Within GGA-PBEsol, PoAl2S4 (I4/m) is found to have a B$_{0}$ of 22 GPa.
rhombohedral Cl6 Cs1 V1 (R$\bar{3}$, rhombohedral) was studied in DFT-LDA, where its elastic stiffness c13 equals 10.75 GPa, its elastic stiffness c33 equals 46.73 GPa, its elastic stiffness c44 equals 6.68 GPa, its Poisson's ratio from the Hill-averaged bulk and shear moduli equals 0.323, its polycrystalline longitudinal sound velocity equals 3.217 km/s and its isotropic aggregate V$_{S}$ equals 1.644 km/s.
Within WC, trigonal Ca2 Se3 Sn1 (P$\bar{3}$m1, trigonal) is found to have an enthalpy of formation of -1.49 eV/atom.
Within revTPSS, CrC (Fm-3m) (-0.8% biaxial strain in the (110) plane) is found to have a net magnetic moment μ of 0.81 Bohr magnetons per atom.
Within SG4, Ca2RhLiN (P4/mmm) is found to have an enthalpy of formation of -0.43 eV/atom.
Within MACE-MPA-0 (machine-learned potential), Cd3Hg3S4Se2 (P3m1) is found to have a lowest zone-centre optic mode frequency (negative when imaginary) of 17.17 cm-1.
rhombohedral Ba1 Rh1 Si2 (R$\bar{3}$m, rhombohedral) was studied in DFT-LDA, where its atomic volume equals 20.8 A^3/atom.
Within HSE06 hybrid DFT, HfVSi2O7 (C2) (at 3 GPa) is found to have a net magnetic moment μ of 0.27 Bohr magnetons per atom.
Within r2SCAN meta-GGA, rhombohedral As1 Na1 S2 (R$\bar{3}$m, rhombohedral) is found to have an atomic volume of 20.0 A^3/atom. Experiment gives As1 Na1 S2 (P21/c) a volume of 23.13 Å³/atom (diffraction).
Within r2SCAN meta-GGA, Mg2GeSiN4 (I-4) is found to have an enthalpy of formation of -1.02 eV/atom.
laitakarite (Bi$_{4}$Se$_{3}$) (+1% biaxial strain in the (0001) plane) was studied in r2SCAN+D3(BJ), where its a-axis lattice constant equals 4.311 Å, its c equals 40.23 Å, its theoretical density equals 8.255 g/cm³, its mean nearest-neighbour distance equals 2.954 Å, its minimum first-shell distance around Se equals 2.893 Å and its first-shell Se bond distance (max.) equals 3.092 Å. Experimentally, unstrained Bi4Se3 (R-3m) has a = 4.27, c = 40 Å (diffraction).
cubic Ba2 O6 Pd1 Zr1 (Fm$\bar{3}$m, cubic) was studied in GGA-PBEsol, where its enthalpy of formation equals -2.52 eV/atom.
orthorhombic Ca3 F2 Si1 (Cmcm, orthorhombic) was studied in PBE0, where its lowest zone-centre optic mode frequency (negative when imaginary) equals 66.54 cm-1.
cubic Ni4 Rh1 Ta1 (F$\bar{4}$3m, cubic) (+0.75% biaxial strain in the (001) plane) was studied in BLYP, where its atomic volume equals 13.0 A^3/atom.
tetragonal N1 Na1 Sr1 (I4mm, tetragonal) was studied in r2SCAN meta-GGA, where its atomic volume equals 17.3 A^3/atom.
Within r2SCAN meta-GGA, BaSrTe2 (R-3m) (+3% uniaxial strain along [11-20]) is found to have a strain energy E$_{s}$ of 4.636 meV atom⁻¹ and an axial stress under uniaxial loading (tensile positive) of 1.218 GPa.
monoclinic Bi1 Li1 S1 (P2$_{1}$/m, monoclinic) was studied in vdW-DF3-opt2, where its atomic volume equals 24.3 A^3/atom.
In3Al2PSb4 (R3m) was studied in GGA-PBEsol (remark: without LO-TO splitting), where its highest Γ-point phonon frequency equals 409 cm-1.
tetragonal Ca3 N6 W2 (I4/mmm, tetragonal) was studied in PET-OMat-S (machine-learned potential), where its atomic volume equals 13.8 A^3/atom.
Within PET-MAD-S 1.6 (machine-learned potential), monoclinic Pb1 Se2 Te3 Zn4 (C2/m, monoclinic) is found to have an enthalpy of formation of -0.36 eV/atom.
hexagonal Cu2 In1 O4 Y1 (P$\bar{6}$m2, hexagonal) (2 + 2 superlattice) was studied in GGA-PBEsol, where its isotropic average of the lattice thermal conductivity tensor at room temperature equals 7.967 W/m-K, its phonon thermal conductivity κ$_{ph}$ in the plane normal to c at room temperature equals 7.711 W/m-K, its c-axis phonon thermal conductivity κ$_{ph}$ at room temperature equals 8.479 W/m-K and its mean κ$_{lat}$ of the monoisotopic crystal at room temperature equals 8.021 W/m-K.
Within r2SCAN meta-GGA, trigonal Al1 Cu2 O4 Sc1 (P$\bar{3}$m1, trigonal) is found to have a lowest zone-centre optic mode frequency (negative when imaginary) of 62.35 cm-1 and a phonon thermal conductivity κ$_{ph}$ in the plane normal to c at room temperature of 14.20 W/m-K.
monoclinic Al2 As2 Ga2 Ge1 Se1 (C2, monoclinic) was studied in GW (G0W0@HSE06), where its calculated bandgap energy equals 2.00 eV.
Within r2SCAN meta-GGA, tetragonal Cu1 Pt2 Si1 (P4/mmm, tetragonal) is found to have an electron-phonon resistivity at 300 K of 15.9 μΩ·cm.
Within r2SCAN meta-GGA, CrB-type YGe (+0.8% biaxial strain in the (001) plane) (remark: without LO-TO splitting) is found to have a highest Γ-point phonon frequency of 205 cm-1.
Within MACE-MPA-0 (machine-learned potential), orthorhombic B2 Co1 Fe3 (Fmm2, orthorhombic) is found to have an atomic volume of 8.9 A^3/atom.
cubic Pt3 V1 (Pm$\bar{3}$m, cubic) (-3% uniaxial strain along [001]) was studied in GAM, where its calculated bandgap energy equals 0.00 eV.
monoclinic Al1 Ga2 In1 Se3 Te1 (Cm, monoclinic) (+1.6% biaxial strain in the (100) plane) was studied in DFT-LDA, where its atomic volume equals 27.0 A^3/atom.
tetragonal Co1 Si1 Ti1 (P4/nmm, tetragonal) was studied in HSE06 hybrid DFT, where its enthalpy of formation equals -0.62 eV/atom.
cubic Ca2 Pd1 Rh1 (Fm$\bar{3}$m, cubic) was studied in PET-OMat-S (machine-learned potential) (remark: without LO-TO splitting), where its highest Γ-point phonon frequency equals 207 cm-1.
Within HSE06 hybrid DFT, monoclinic Bi2 In1 S3 Sc6 (C2/m, monoclinic) is found to have an enthalpy of formation of -1.31 eV/atom.
Within GGA-PBEsol, triclinic B1 Ca1 Li1 O3 (P$\bar{1}$, triclinic) is found to have a Hill shear modulus of 30.44 GPa, an E$_{Hill}$ of 80.92 GPa, a Poisson's ratio from the Hill-averaged bulk and shear moduli of 0.329, a polycrystalline longitudinal sound velocity of 6.713 km/s and an isotropic aggregate V$_{S}$ of 3.387 km/s.